According to PET-MAD-S 1.6 (machine-learned potential), Ga substituting for Si (next to 2 C) in Si4C3Ge (Pmm2) (1 in 16) has a substitutional energy of -0.4 eV.

According to GGA-PBE, Al3PAs2 (P3m1) has a ΔHf of -0.5 eV per atom.

At the MACE-MPA-0 (machine-learned potential) level, a 2D sheet of SbGaSe₂Te (R3m) (1 monolayer) (remark: doubtful: it includes the strain energy of another functional's geometry) shows a cleavage energy Ecl of 0.0 J m⁻².

At the PET-OMAD-S (machine-learned potential) level, the (11-20) face of NaSbTe₂ (P3m1) (7.8-Å-thick slab) (remark: doubtful: the cells may differ in a second way, such as a distortion that only some of them made, so their differences needn't come from the stated change) shows an E_surf of 0.1 J m⁻².

According to LDA, a (110) thin film of lead selenide (approximately 15 Å thick) has a workfunction of 4.6 eV.

At the r²SCAN level, the (11-20) face of PdTeSe (P3m1) (3.9-Å-thick slab) shows an E_surf of 0.4 J m⁻².

At the GW (G0W0 from PBE) level, tausonite (STO) shows a theoretical Eg of 3.5 eV. When SrTiO3 (Pm-3m) is measured, the band gap is 3.2 eV (cubic perovskite).

According to GGA-PBEsol, a Nb-on-Ti substitution (Nb_Ti) in titanium orthosilicate (C2) (1 out of 6) (remark: doubtful) has a maximum spin magnetic moment on a single atom of 0.246 μB.

According to HSE06@PBE, ordered In₀.₅Ga₀.₅N (R3m) has a theoretical Eg of 1.2 eV. Measurements on In0.5Ga0.5N (alloy, wurtzite, P63mc) find a band gap of 1.75 eV (film, 295 K, optical absorption).

At the GGA-PBEsol level, a neutral lattice vacancy (V_Mg) in face-centered cubic magnesium (supercell size: 27 atoms, reference: pure elements) shows an energy of formation of 1.0 eV. In experiments on Mg (P63/mmc), the vacancy formation energy is 0.8 eV (single crystal).

According to LDA, the (110) face of Na₃Pb₂ (C2/m) (15.2-Å-thick slab) has a mean nearest-neighbour distance of 3.197 Å, a slab thickness between the outermost nuclei of 13.86 Å and a shortest interatomic distance of 3.131 Å.

According to GGA-PBE, TiSnSi₂O₈ (Pm) has a hole effective mass (harmonic mean over directions) of 1.617 m_0 and an E_mix (ref. SnSiO₄ and TiSiO₄, both Pmn21) of 7.294 meV/atom.